Calculated properties

compound, space group, case, experiment, method, result
OSZn2, #122, "(110) facet, 8.7 Å slab", -, HSE12, calculated minimum direct band gap 3.276 eV
As2LaLi3, #164, "(10-10) facet, 18.7 Å slab", -, HSE06, calculated minimum direct band gap 0.880 eV
Ga2SSi, #122, "(110) facet, 9.8 Å slab", -, r2SCAN, calculated minimum direct band gap 1.184 eV
I4SeTl2, #139, -, -, HISS, calculated minimum direct band gap 2.688 eV; harmonic mean of the directional hole effective masses 0.690 m0
Cu2FrRbTe2, #8, "(010) facet, 6.5 Å slab", -, HSE06, calculated minimum direct band gap 2.216 eV
Pt5Se9Te, Cm, "sheet, 2 layers", -, BEEF-vdW, calculated minimum direct band gap 0.430 eV
La2O5Pd2, #84, "(101) facet, 8.5 Å slab", -, HISS, calculated minimum direct band gap 2.787 eV
In5P2As3, C2, "(100) surface, 4.7 Å film", "In5P2As3 (alloy, F-43m): band gap = 0.79 eV (film, 77 K, photoluminescence)", HSE06, calculated minimum direct band gap 0.827 eV